Calculated properties

CaSn(BO3)2 in R-3 | DFT-r2SCAN | mean atomic volume: 11.0 Å3/atom; vs lab value: volume = 10.96 Å³/atom (diffraction)
FeSi-type RuGe | r2SCAN0 | mean atomic volume: 13.9 Å3/atom